Ca3ZnO4 (R-3m) by LDA (VWN) (remark: doubtful: it includes the strain energy of another functional's geometry) -> relative total energy (Imm2 phase taken as zero) -103.2 meV/atom
ZnHgI4 (P-4m2), -2.4% uniaxial strain along [100] by PBE+D3(BJ) -> ΔE vs. the undeformed cell 2.239 meV/atom, uniaxial stress (tension positive) -0.808 GPa
AgZn3B (P6/mmm), at 6 GPa by BLYP (remark: doubtful) -> D(E) averaged from about 0.2 eV below to about 0.2 eV above EF 0.193 states/eV per atom
CaYCr2O6 (Pmn21) by PBE+U -> volume 11.2 A^3/atom
In6P3As2Sb (P-4m2), under uniaxial strain of -3.6% in the [110] direction by GGA-PBEsol -> volume 27.5 A^3/atom
PdAg3 (P-6m2) by LDA -> θD from elastic constants 276.0 K
Sc4HfZrSi2O14 (Cm) by LDA -> volume 12.5 A^3/atom
ZrSiO4 (I41/amd), +3% biaxial strain in the (100) plane, other dimensions held by rigid-ion Morse (force field) -> ΔE vs. the undeformed cell 34.40 meV/atom, average in-plane stress (tensile positive) 15.30 GPa
Co2PtPd2Ni3 (Pmm2), strained +4.5% in shear between [001] and [100] by GGA-PBEsol -> avg. NN distance rNN 2.489 Å, shortest Ni–X distance (X in the first shell) 2.458 Å, distance from nickel to the furthest atom in its first coordination sphere 2.696 Å
ordered Sn0.25Ge0.75 (P-3m1), ε_biax = +4.5% in the (0001) plane by GFN1-xTB (tight binding) -> ΔE vs. the undeformed cell 33.21 meV/atom, average in-plane stress (tensile positive) 4.304 GPa
BaPbTi2O6 (Amm2) by MACE-MPA-0+D3(BJ) (machine-learned potential) -> volume 12.9 A^3/atom
Na2H2OTe (Pm) by GGA-PBEsol -> calculated VBM–CBM gap 1.36 eV
ordered Cd0.25Zn0.75S0.5Se0.5 (P3m1), ε_biax = -2.4% in the (0001) plane by GGA-PBE -> cell parameter a 3.921 Å, unit cell dimension c 13.53 Å, density ρ 4.892 g cm⁻³, avg. NN distance rNN 2.422 Å, shortest Cd–X distance (X in the first shell) 2.541 Å, distance from cadmium to the furthest atom in its first coordination sphere 2.594 Å
InGa5P6 (Cm) by GGA-PBE -> shortest P–X distance (X in the first shell) 2.351 Å, distance from phosphorus to the furthest atom in its first coordination sphere 2.540 Å
HfTe2, two-dimensional structure by r²SCAN -> VBM depth below vacuum 4.82 eV
InAlS3 (R-3c) by GGA-PBE -> CBM effective mass 0.11 m₀
BiSb3Se6, sheet by LDA (remark: doubtful: the cells may differ in a second way, such as a distortion that only some of them made, so their differences needn't come from the stated change) -> VBM depth below vacuum 5.12 eV
Fe3PdN (Pm-3m), -1.2% biaxial strain in the (001) plane by GGA-PBE -> D(E) averaged from about 0.2 eV below to about 0.2 eV above EF 0.848 states/eV per atom, spin polarization ratio near the Fermi energy -65.92 %, maximum local spin moment 2.649 μ_B, average in-plane stress (tensile positive) -4.365 GPa
double perovskite MgBa2TeO6 by HSE06 -> calculated VBM–CBM gap 3.53 eV
2H-SiC, ε_biax = +1% in the (0001) plane by GFN1-xTB (tight binding) -> volume 11.5 A^3/atom [measured: unstrained SiC (P63mc): volume = 10.34 Å³/atom (diffraction)]
Fe3Si (Fm-3m) by GGA-PBE -> magnetic moment per atom 1.28 Bohr magnetons per atom [measured: saturation moment per atom = 1.2 μB (saturation magnetization)]
Nb3Al3C5 (P63/mmc) by GGA-PBEsol -> E_f -0.32 eV/atom
FeB-type YPt by r²SCAN -> D(E) averaged from about 0.2 eV below to about 0.2 eV above EF 0.568 states/eV per atom
anti-CdCl2-type Cs2O (R-3m), ε_biax = -2.25% in the (0001) plane by RPBE (remark: doubtful: it relaxed to a cell whose proportions differ from the given one's by over 8%) -> lowest zone-center optical phonon frequency (negative if imaginary) 42.78 cm^-1